Computed values

1. platinum silicide (space group Pmmn): r2SCAN meta-GGA volume 15.0 Å³/atom; vs expt.: PtSi (Pnma): volume 14.95 Å³/atom (diffraction)
2. BeCd4Te5 (space group I-4): GGA-PBEsol Debye characteristic temperature from elastic data 183.2 K
3. In3P2As (space group Immm): HSE06 hybrid DFT DOS within ~0.2 eV of EF 0.438 states/eV per atom
4. Al2GaP3 (space group P3m1): GGA-PBEsol static relative permittivity 11.2
5. ordered Cs0.5K0.5TlPb (space group P4mm): PET-MAD-S 1.6 (machine-learned potential) bulk elastic modulus 13 GPa
6. BiAuRb2 (space group Cmcm): r2SCAN meta-GGA bulk elastic modulus 15 GPa
7. CoTiO3 (space group R-3): GGA-PBEsol (remark: not the ground state) ρ 5.179 g/cm3, average nearest-neighbour interatomic distance 1.906 Å, lattice parameter a 5.018 Å, unit cell dimension c 13.66 Å, mean Co-site bond distance (CN = 4) 2.028 Å; vs expt.: density 5 g/cm³ (rhombohedral, 298 K), a = 5.066, c = 13.918 Å (ilmenite type, 298 K, X-ray diffraction)
8. Cu3BeO4 (space group P-43m): SevenNet-0 (machine-learned potential) frequency of the lowest Γ-point optical mode (negative values denote imaginary frequencies) 90.46 1/cm
9. Sn3TiSe8, freestanding sheet, -0.75% uniaxial strain in its plane, at right angles to a shortest lattice vector: GGA-PBEsol work function 5.69 eV
10. Si3CGe2 (space group P-4m2): r2SCAN meta-GGA formation energy from the elements 0.27 eV per atom
11. AuPtBa4 (space group C2/m): r2SCAN meta-GGA ρ 5.406 g/cm3, average nearest-neighbour interatomic distance 3.152 Å, lattice parameter a 17.25 Å, b 4.651 Å, unit cell dimension c 8.123 Å, β angle of the conventional unit cell 117.4 deg
12. InLu2Si2 (space group Immm): r2SCAN+SOC (remark: doubtful: it includes the strain energy of another functional's geometry) formation energy from the elements -0.64 eV per atom
13. CH7N7O4 (space group Pc), at 4 GPa: LAK (remark: doubtful) hole eff. mass (directional harmonic avg.) 4.843 m_e
14. Al2Rh4MnCr (space group P4/mmm): GGA-PBEsol single-crystal elastic constant C44 134.5 GPa, Poisson's ratio from the Hill-averaged bulk and shear moduli 0.305, polycrystalline P-wave velocity 6.207 km/s, vt (polycrystal) 3.288 km/s, Debye characteristic temperature from elastic data 462.4 K
15. Hg3Zn5S6Te2 (space group P3m1), -1% uniaxial strain along [0001]: MACE-MPA-0 (machine-learned potential) strain energy Es 0.614 meV per atom, uniaxial stress (+ tensile, − compressive) -0.782 GPa
16. BaLaC (space group P4/nmm), on the lattice of BaLaO: HSE06 hybrid DFT DOS within ~0.2 eV of EF 0.666 states/eV per atom